Task: estimate the HSE06 result for hexagonal-diamond Ge.
Answer: computed widest gap near the Fermi level 0.403 eV and computed gap between filled and empty levels 0.403 eV

Task: estimate the HSE06 result for trigonal Cd₂HgSeTe₂ (P3m1, #156).
Answer: computed widest gap near the Fermi level 0.537 eV and computed gap between filled and empty levels 0.537 eV

Q: What does LDA give for neutral neon at an interstitial site (Neᵢ) in orthorhombic K₂SiAs₂ (Ibam, #72) (supercell of 30 atoms)?
A: The computed widest gap near the Fermi level is 0.906 eV and the computed gap between filled and empty levels is 0.906 eV.

Q: What does HSE06 give for substitutional nitrogen on the oxygen site (N_{O}) (site 2 of 8) in ivsite (Na₃HS₂O₈) (sublattice concentration 1/32)?
A: The computed widest gap near the Fermi level is 3.976 eV, the computed gap between filled and empty levels is 2.934 eV, the net spin moment of the cell is 1 μB and the largest spin moment on one atom is 0.302 μB.

Q: What does HSE06+D3 give for epsilon-InSe?
A: The computed widest gap near the Fermi level is 1.228 eV and the computed gap between filled and empty levels is 1.228 eV.
Experiment gives it a band gap of 1.31 eV (4 K, near-band-edge photoluminescence peak).

Task: estimate the HSE06 result for Al substituting for Sc (4-fold site) in Sc2ZnO4 (R3m) (1 in 8).
Answer: computed widest gap near the Fermi level 4.950 eV and computed gap between filled and empty levels 4.950 eV

Task: estimate the HSE06 result for substitutional tellurium on the sulfur site (Te_{S}) (2-fold site) in rhombohedral NaBS₂ (R3̄c, #167) (sublattice concentration 1/24).
Answer: computed widest gap near the Fermi level 3.490 eV and computed gap between filled and empty levels 3.490 eV

Task: estimate the HISS result for a neutral Mn vacancy in Mg3MnO4 (Cmmm) (32-atom cell) (remark: doubtful).
Answer: computed widest gap near the Fermi level 2.231 eV